Calculated properties

crystal & space group & theory & result & measured \\
\hline
BeZn3Te4 & I-42m & DD-r2SCANH with spin-orbit coupling & computed band gap 2.74 eV & - \\
Pr2NI & P6_3/mmc & anisotropic Eliashberg theory in r2SCAN & superconducting temperature by anisotropic Eliashberg theory in r2SCAN 0.0 K & - \\
Sr2Ca2Sb2O & I4/mmm & HSE06 & volume 27.8 Å³/atom & - \\
wolframite WNiO4 & - & HSE06 & highest vibration at Γ, without the longitudinal shift, in HSE06 915 cm⁻¹; scattering efficiency of the strongest Raman line above 50 cm⁻¹ in HSE06 848.8 10⁻⁹ per cm and steradian; scattering efficiency of all the Raman lines above 50 cm⁻¹, longitudinal ones aside, in HSE06 1892.2 10⁻⁹ per cm and steradian; share of the strongest Raman line in the spectrum's area, in HSE06 45 %; frequency of the strongest Raman line in HSE06 915 cm⁻¹ & highest zone-centre phonon 892 cm⁻¹ (monoclinic wolframite, single crystal, 300 K, polarized Raman scattering) \\